formula & symmetry & system & method & remark & theoretical band gap Eg [eV] & observed \\
\hline
Li2PtH6 & Fm-3m & -2% uniaxial strain along [110] & HSE06 hybrid DFT & - & 3.7 & - \\
lithium orthovanadate & I4/mmm, no. 139 & - & HSE06 hybrid DFT & - & 1.4 & Li3VO4 (Pmn21): optical gap 3.87 eV (single crystal, UV-visible transmission edge) \\
lithium niobite & P6₃/mmc, no. 194 & -3.6% uniaxial strain along [11-20], other dimensions held & HSE06 hybrid DFT & - & 2.3 & - \\
TaTi₄W₅ & P4/mmm, no. 123 & - & DFT-LDA & - & 0.0 & - \\
NaGaTe2 & P-4m2 & +1% biaxial strain in the (001) plane & PBE0 & - & 1.8 & - \\
TiCoNiAl & F-43m & - & MVS & - & 0.0 & - \\
Y₄PdAu₂Zn & R3̄m, no. 166 & -2% uniaxial strain along [11-20] & r2SCAN meta-GGA & - & 0.0 & - \\
HfZr3Ti3Tl & P3m1 & - & DFT (PBEsol) & - & 0.0 & - \\
titanium(IV) sulfide & P6₃/mmc, no. 194 & - & HSE06+D3(BJ) & doubtful & 0.5 & TiS2 (C6 (CdI2 type), P-3m1): optical gap 0.7 eV (298 K, near-stoichiometric, slightly Ti-rich) \\
MgTaBi & P4/nmm & - & HSE06 hybrid DFT & - & 0.0 & - \\
Ag₂AuSb₄ & C2/m, no. 12 & +1% biaxial strain in the (001) plane & HSE06 hybrid DFT & - & 0.0 & - \\
Mn₂Fe₃Zn₄ & P3̄m1, no. 164 & at 12 GPa & PBEsol+DMFT & - & 0.0 & - \\